{"compound": "Sn2GeSiO8", "space_group": "Imm2", "method": "rigid-ion Morse (force field)", "V/N [A^3/atom]": 10.4}
{"compound": "Ga5NiLu3", "space_group": "P-62m", "method": "PBE", "V/N [A^3/atom]": 18.5}
{"compound": "Ga3PAsSb", "space_group": "Cm", "method": "MS2", "V/N [A^3/atom]": 23.5}
{"compound": "RhHfGe", "space_group": "P-62m", "system": "under biaxial strain of +2% in the (0001) plane", "method": "PBEsol", "V/N [A^3/atom]": 16.3}
{"compound": "sinoite (Si2N2O)", "system": "under biaxial strain of -3% in the (001) plane", "measured": "unstrained Si2N2O (Cmc21): volume = 11.70 Å³/atom (diffraction)", "method": "LDA", "V/N [A^3/atom]": 11.1}
{"compound": "CdKCl3", "space_group": "Pm-3m", "method": "vdW-DF-cx", "V/N [A^3/atom]": 27.3}
{"compound": "Ga2Sc2YN5", "space_group": "R-3m", "method": "PBEsol", "V/N [A^3/atom]": 11.1}
{"compound": "La2Ag3Cu3Al4", "space_group": "Amm2", "system": "+0.8% uniaxial strain along [010]", "method": "PBE", "V/N [A^3/atom]": 19.0}
{"compound": "HfMgCu2S4", "space_group": "P-3m1", "method": "MACE-MPA-0 (machine-learned potential)", "V/N [A^3/atom]": 21.0}
{"compound": "MoSnCdO6", "space_group": "P312", "method": "PET-MAD-S 1.6 (machine-learned potential)", "V/N [A^3/atom]": 12.7}
{"compound": "SnCuO2", "space_group": "P4mm", "system": "uniaxial [100] strain of -1.5%", "method": "LDA", "V/N [A^3/atom]": 14.6}
{"compound": "Mn4CdS5", "space_group": "R-3m", "system": "under biaxial strain of -0.75% in the (0001) plane", "method": "PBEsol", "V/N [A^3/atom]": 16.0}
{"compound": "MoWN2", "space_group": "P3m1", "system": "P3m1-ordered, unlike-pair fraction 12%", "method": "PBE", "V/N [A^3/atom]": 10.2}
{"compound": "Ti2SiGe", "space_group": "P2/m", "system": "uniaxial [100] strain of -1.2%", "method": "PBE", "V/N [A^3/atom]": 15.3}
{"compound": "MoWTa2P4", "space_group": "Pmm2", "system": "uniaxial [100] strain of -0.5%", "method": "PBEsol", "V/N [A^3/atom]": 14.8}
{"compound": "CuIn", "space_group": "P4/mmm", "method": "SevenNet-0 (machine-learned potential)", "V/N [A^3/atom]": 17.7}
{"compound": "TiZrBa2O6", "space_group": "P4/mmm", "system": "uniaxial [001] strain of +2%", "method": "PET-OMat-S (machine-learned potential)", "V/N [A^3/atom]": 14.3}
{"compound": "TiOCl", "space_group": "Pmmn", "measured": "volume = 17.14 Å³/atom (diffraction)", "method": "rVV10", "V/N [A^3/atom]": 16.4}
{"compound": "SnMn", "space_group": "P213", "method": "rev-vdW-DF2", "V/N [A^3/atom]": 16.8}
{"compound": "Mg2CdO3", "space_group": "P3m1", "method": "PET-OMat-S (machine-learned potential)", "V/N [A^3/atom]": 13.7}
{"compound": "TiSiO4", "space_group": "Cmmm", "method": "LDA", "V/N [A^3/atom]": 8.9}
{"compound": "VTaCN", "space_group": "R3m", "method": "PBEsol", "V/N [A^3/atom]": 9.8}
{"compound": "NiCo4Si10", "space_group": "R-3m", "system": "under biaxial strain of +0.8% in the (10-10) plane", "method": "LDA", "V/N [A^3/atom]": 12.4}
{"compound": "ferroelectric LiTaO3", "space_group": "R3c", "system": "+0.75% uniaxial strain along [11-20]", "measured": "unstrained LiTaO3 (R3c): volume = 10.56 Å³/atom (diffraction)", "method": "r2SCAN", "V/N [A^3/atom]": 10.6}